HSE06 gives MgSn3PbSe5 (Cm) (+1% uniaxial strain along [001]) a calculated smallest direct gap of 0.933 eV.
MACE-MPA-0+D3(BJ) (machine-learned potential) gives SrBi₂HfO₆ (R3, rhombohedral) a lowest optical phonon at the zone centre (negative if imaginary) of 75.95 cm⁻¹.
HSE06 predicts that D022 ZrAl₃ (I4/mmm, tetragonal) has a calculated band gap of 0.0 eV. As measured, ZrAl3 (tetragonal, I4/mmm) has a band gap of 0 eV (a metal, no gap).
r2SCAN gives cubic KMnCl₃ (-3% biaxial strain in the (111) plane, other dimensions held) a largest spin moment on one atom of 4.420 μB and a mean in-plane stress, positive in tension of -2.965 GPa. In the lab, unstrained KMnCl3 (orthorhombic, Pnma) shows an ordered moment of 3.78 μB (for Mn, 1.4 K).
r2SCAN gives CrRu₂Ni₉ (P4/mmm, tetragonal) a calculated band gap of 0.0 eV.
PBEsol+DMFT predicts that B2 MnNi (Pm3̄m, cubic) has a largest lasting moment of a d shell in the paramagnet of 3.478 μB and a largest instantaneous moment of a d shell of 3.640 μB.
PET-OMat-S (machine-learned potential) predicts that Cd₃Hg₂STe₄ (R3m, rhombohedral) has a lowest optical phonon at the zone centre (negative if imaginary) of 17.38 cm⁻¹.
PBEsol gives W4Ir3RhCo2 (C2) (on the lattice of Ru4Ir3RhCo2) a mean distance to the nearest neighbour of 2.566 Å and a mean distance from the W site to its 12 nearest neighbours of 2.630 Å.
HSE06 predicts that zinc-blende ZnSe (F-43m) (+2.4% shear strain between [110] and [001]) has a mean distance to the nearest neighbour of 2.459 Å, a shortest distance from Zn to its first shell of neighbours of 2.459 Å and a longest distance from Zn to its first shell of neighbours of 2.477 Å.
r2SCAN+D3(BJ) gives B4NP2As (Pmm2) (at 3 GPa) a longest distance from P to its first shell of neighbours of 2.005 Å and a change in volume of -8.392 %.
PBEsol predicts that Rb₄AuI₂Cl (Imma, orthorhombic) has a formation energy of -1.3 eV per atom.
vdW-DF-cx gives MgGeO3 (P21/m) a calculated band gap of 3.3 eV. In the lab, MgGeO3 (Pbca) shows an optical gap of 5.68 eV (polycrystal, 295 K, diffuse reflectance).
HSEsol gives PbGeP₂ (I4̄2d, tetragonal) a calculated smallest direct gap of 0.425 eV.
rVV10 predicts that SbBr₃ (P3̄1m, trigonal) has an elastic constant C33 of 21.66 GPa, an elastic constant C44 of 5.20 GPa and a Poisson's ratio (Hill average) of 0.296.
r2SCAN gives Nb₂PtCo₃ (R3̄m, rhombohedral) (-1% uniaxial strain along [1-100]) a mean transverse strain of 0.301 %.
LDA predicts that As₂SO₂ (C2, monoclinic) (+1.5% biaxial strain in the (001) plane) has a mean electron effective mass of 0.82 electron masses.